Simulation summary

formula; symmetry; case; functional; computed direct band gap [eV]; observed
tungsten trisulfide; P-421m, #113; -; HSE; 1.863; -
cubic gallium arsenide; -; -; GW (G0W0@PBE); 0.616; band gap 1.42 eV (300 K, bulk)
BiScSeTe2; -; 2D form, ε = +4.8% along the shortest lattice translation, zero transverse strain; AM05; 0.892; -
WMoS4; P-6m2; +2.25% biaxial strain in the (0001) plane; PBE+D3(BJ); 1.304; unstrained Mo0.5W0.5S2 (alloy, P63/mmc): smallest direct gap 1.86 eV (300 K, A exciton transition energy, exciton binding not added)
PbMgS2; I4/mcm, #140; -; HSE; 0.455; -
SnOS; P-4m2, #115; -; LDA; 0.494; -
cubic STO; Pm-3m, #221; -; GW (G0W0@PBE); 3.646; smallest direct gap 3.75 eV (perovskite, ellipsometry)
Ba2ZrTiO6; I4/mmm, #139; in the Pb2ZrTiO6 lattice; RPBE; 2.431; -
MoSeTe; P63mc, #186; -; GW (G0W0@PBE); 1.545; -
wurtzite aluminum nitride; -; ε = +2% along [11-20], all other strain components zero; LDA; 4.360; unstrained AlN (2H, P63mc): band gap 6.2 eV (direct)
elpasolite CLYC; -; (110)-plane biaxial strain: -0.5%; HSE06@PBE; 6.540; unstrained Cs2LiYCl6 (Fm-3m): band gap 7.5 eV (estimate from optical spectroscopy)
InBN2; P3m1, #156; in the GaBN2 lattice; r2SCANh; 2.722; -
Mg2CdSnO4; Pm, #6; -; LDA; 0.968; -
magnesium germanium nitride; R3m, #160; -; WC; 0.215; MgGeN2 (Pna21): band gap 4.28 eV (film, optical transmittance)
double perovskite Ba2ScNbO6; Fm-3m; -; LDA; 2.749; -
orthorhombic tridymite (silica); C2221, #20; -; GLLB-SC; 9.881; SiO2 (P42/mnm): optical gap 8.75 eV (single crystal, 290 K, optical absorption threshold)